Computed values

[r2SCAN] tribarium phosphate (space group R-3m): elastic constant (C11) = 130 GPa, elastic constant (C12) = 62.2 GPa, elastic constant (C13) = 48.4 GPa, elastic constant (C33) = 146 GPa, elastic constant (C44) = 39.9 GPa, elastic constant (C14) = -10.9 GPa
[r2SCAN] RbBrF2 (space group P6_3/mmc): volume = 27.0 Å³/atom
[r2SCAN with spin–orbit coupling] NaCuRe2O8 (space group C2/m): valence spin splitting = 0.00 meV, valence spin splitting coefficient α = 0.00 eV Å, conduction spin splitting = 0.00 meV, conduction spin splitting coefficient α = 0.00 eV Å
[r2SCAN+U+rVV10 shifted to the HSE06 gap] CoInCl6 (space group C2): onset of direct absorption at 1 per μm = 3.66 eV, calculated onset above band gap = 0.21 eV, onset of direct absorption at 10 per μm = 3.77 eV, direct absorption at 589 nm = 0.00 per μm, efficiency of an ideal solar cell 0.5 μm thick by direct absorption = 0.7 %
[r2SCAN] Li16Nb2ON8 (space group R-3): electron mass (in the ab plane) = 1.2 m_e, electron mass (along c) = 1.3 m_e
[HSE06] ScPO4 (space group P63mc): calculated least direct gap = 6.72 eV, calculated band gap with spin-orbit coupling = 6.71 eV; vs lab value: ScPO4 (I41/amd): band gap = 7.2 eV
[r2SCAN] NiRhPd4 (space group C2/m): mean Bader charge (Ni) = 0.38 e, mean Bader charge (Rh) = -0.02 e, mean Bader charge (Pd) = -0.09 e
[r2SCAN] Heusler TmAu2In: interband ε2 (3 eV) = 5.2, interband ε2 (5 eV) = 6.9